Task: estimate the PBEsol result for pyrochlore Gd2Mo2O7.
Answer: net magnetic moment μ 1.64 μB per atom
Experimentally, Gd2Mo2O7 (Fd-3m) has a saturation moment per atom of 1.436 μB (cubic pyrochlore, powder, 2.5 K, magnetisation).

Task: estimate the PBEsol result for FeCoB2 [Pmn21, no. 31] (+2% biaxial strain in the (001) plane).
Answer: net magnetic moment μ 0.28 μB per atom

Q: What does PBEsol give for an atomically thin sheet of Ca2FeO3Cl?
A: The net magnetic moment μ is 0.60 μB per atom.

Task: estimate the PBE result for MgCo5O6 [Cm, no. 8].
Answer: net magnetic moment μ 1.25 μB per atom